Computed values

rev-vdW-DF2 predicts that h-BN has a calculated electronic band gap of 3.5 eV. Measurements on BN (P63/mmc) find a band gap of 6.0 eV (hexagonal). GLLB-SC predicts that rhombohedral Li9 N1 P2 in R-3m (+3% (10-10) biaxial strain, out-of-plane dimension fixed) (remark: doubtful) has an electron band mass of 0.45 m0. rev-vdW-DF2 gives rhombohedral As1 Bi1 Ge1 Pb1 in R3m ((10-10) biaxial strain, ε = +0.75%) a c lattice constant of 30.11 Å, a density of 7.984 g/cm^3, an average nearest-neighbor distance of 2.684 Å, a smallest first-neighbour distance of germanium of 2.447 Å, a distance from Ge to its farthest first-shell neighbor of 2.453 Å and an out-of-plane strain normal to (10-10) of -0.489 %. MACE-MPA-0 (machine-learned potential) gives orthorhombic Co2NiCu2 intermetallic in Imm2 (+1% (010) biaxial strain, out-of-plane dimension fixed) a strain energy per atom of 2.661 meV atom⁻¹ and an average in-plane stress (tensile positive) of 3.664 GPa. rev-vdW-DF2 predicts that rock-salt PbSe in Fm-3m (uniaxial [110] strain of +3%) (remark: without LO-TO splitting) has a highest optical phonon frequency at Γ of 49 1/cm. In the lab, unstrained PbSe (NaCl type, Fm-3m) shows a zone-centre TO phonon of 44 cm⁻¹ (77 K). DFT-LDA gives tetragonal tungsten germanide W5Ge3 in I4/mcm a DOS within ~0.4 eV of EF of 0.603 states/eV per atom. BLYP predicts that monoclinic C2 Mo3 N2 Nb1 in Pm has a DOS within ~0.2 eV of EF of 0.285 states/eV per atom. GFN1-xTB (tight binding) gives monoclinic Mo1 S2 Se6 W3 in Pm (uniaxial [010] strain of +1.5%) a calculated electronic band gap of 1.3 eV. rev-vdW-DF2 gives trigonal indium bismuth sulfide InBiS2 in P3m1 (1.5 GPa) a volume change of -6.692 %. r²SCAN gives tetragonal Ba1 Hf4 O12 Pb1 Sr2 in I4/mmm an average volume per atom of 14 Å³ per atom. GGA-PBEsol gives β-tin Si in I41/amd (-1.2% uniaxial strain along [110]) an average volume per atom of 15 Å³ per atom. Experimentally, unstrained Si (Fd-3m) has a volume of 20.02 Å³/atom (diffraction). MACE-MPA-0 (machine-learned potential) predicts that CuVO2S in P4/mmm (remark: without LO-TO splitting) has a highest optical phonon frequency at Γ of 598 1/cm.